Within vdW-DF, Mo2S2SeTe (Pm) is found to have a calculated smallest direct gap of 0.631 eV.
Within WC, fluorite HfO2 (at a pressure of 6 GPa) is found to have a calculated smallest direct gap of 4.089 eV. As measured, HfO2 (monoclinic, P21/c) at ambient pressure has a smallest direct gap of 5.61 eV (powder, 300 K, diffuse reflectance).
Sn3HfO8 (Pmmm) (sheared by +2.25% between the [100] and [001] axes) was studied in DFT-PBEsol, where its calculated smallest direct gap equals 1.260 eV.
Within optB88-vdW+U, LuVAs2Cl2 (Pm) is found to have a calculated smallest direct gap of 0.765 eV.
SnTiS4 (P3m1) ((0001) biaxial strain, ε = +2%) was studied in GW (G₀W₀@PBE), where its calculated smallest direct gap equals 1.524 eV.
Within PW91, spinel MgGa2O4 (Fd-3m) (+3% biaxial strain in the (001) plane) is found to have a calculated smallest direct gap of 3.431 eV.
Ga2InP3 (R3) (same cell size and shape as InGa2As3) was studied in DFT-PBEsol, where its calculated smallest direct gap equals 0.330 eV.
Sr2Zr2OSe5 (Amm2) was studied in HSE06@PBE, where its calculated smallest direct gap equals 1.206 eV.
Within HSEsol, a nanosheet of BiAgPCl (both in-plane lattice constants changed by +1%) is found to have a calculated smallest direct gap of 1.407 eV.
Hf2SrBaS6 (P-6m2) was studied in DFT-HSE06, where its calculated smallest direct gap equals 0.811 eV.
Ga3As2Sb (I-4m2) was studied in DFT (LDA) (remark: doubtful: the gap is so narrow that the bands may be crossed or inverted), where its calculated smallest direct gap equals 0.091 eV.
MgHf2O5 (Cmcm) (-2.4% uniaxial strain along [010]) was studied in PBE0@PBE, where its calculated smallest direct gap equals 7.486 eV.
Within DFT (LDA), MoWO4 (P-6m2) (uniaxial strain ∥ [1-100]: +1%, transverse dimensions constant) is found to have a calculated smallest direct gap of 1.186 eV.
Within HSEsol, Zn2MgO3 (P-3m1) (at a pressure of 9 GPa) is found to have a calculated smallest direct gap of 3.720 eV. In the lab, Zn2MgO3 (alloy, P63mc) shows a band gap of 3.99 eV (film, optical transmission).
Within DFT-PBE, Hf2SrBaO6 (P4/mmm) (-1% [001] uniaxial strain) is found to have a calculated smallest direct gap of 3.887 eV.
Within DFT (LDA), Na2O (Pn-3m) is found to have a calculated smallest direct gap of 0.656 eV.